Simulation summary

tetragonal AgLa5Se8 (I-4, #82)
functional: r2SCAN+rVV10
mean atomic volume: 26 Å3/atom

rhombohedral Ni4SrO8 (R-3m, #166)
functional: HSE06 hybrid DFT
highest zone-centre vibrational wavenumber from HSE06, excluding the LO shift: 678 cm⁻¹
maximum IR mode intensity calculated with HSE06: 3965 km/mol per formula unit
HSE06 total integrated infrared absorption intensity per unit volume: 53.42 km/mol per Å³
fraction of the total IR intensity in the strongest line (HSE06): 45 %
ν (strongest IR line, HSE06): 516 cm⁻¹

Zr3O (R32)
functional: r2SCAN meta-GGA
crystallographic density Dx: 6.69 g/cm³
ΔE vs. competing phases: -12 meV/atom
cohesive energy (E_coh): 6.50 eV/atom
DOS at the Fermi level: 0.37 per eV per atom

Sc3PbB (Pm-3m)
functional: r2SCAN meta-GGA
mean atomic volume: 20 Å3/atom
experimental value: volume = 19.75 Å³/atom (diffraction)

laitakarite (Bi4Se3)
functional: r2SCAN+rVV10
mean atomic volume: 31 Å3/atom
experimental value: volume = 30.08 Å³/atom (diffraction)

Rb6MgCl8 (Fm-3m)
functional: HSE06 hybrid DFT
calculated smallest valence-to-conduction band separation at the same k-point: 5.91 eV

TlMn2S4 (P2/m)
functional: r2SCAN meta-GGA
bulk modulus K: 39 GPa

orthorhombic ZnCd2S3 (Imm2, #44)
functional: at 0 K, r2SCAN
largest component of the clamped Pockels tensor: 3.31 pm/V
clamped n³r/ε in the optimal direction (ε parallel to the applied field): 4.77 pm/V
largest product of refractive index cubed and clamped Pockels coefficient: 43.0 pm/V

monoclinic V6Sr8O19 (C2, #5)
functional: r2SCAN+U
mean atomic volume: 13 Å3/atom

tetragonal GaZn2AgSe4 (I-42m, #121)
functional: HSE06 hybrid DFT
mean atomic volume: 24 Å3/atom

hexagonal GaSrGe (P63/mmc, #194)
functional: r2SCAN meta-GGA
ΔHf: -0.6 eV/atom

Eu3Si6O9N4 (P3)
functional: r2SCAN meta-GGA
ΔHf: -2.6 eV/atom

rhombohedral GeP2Se6 (R3, #146)
functional: r2SCAN+rVV10
ΔHf: -0.1 eV/atom

Zr4RhAg (P4/mmm)
functional: r2SCAN meta-GGA
bulk modulus K: 122 GPa

monoclinic KScS2O8 (C2/m, #12)
functional: HSE06 hybrid DFT
calculated smallest valence-to-conduction band separation at the same k-point: 6.50 eV

trigonal AlGaCu2O4 (P-3m1, #164)
functional: HSE06 hybrid DFT
calculated smallest valence-to-conduction band separation at the same k-point: 3.90 eV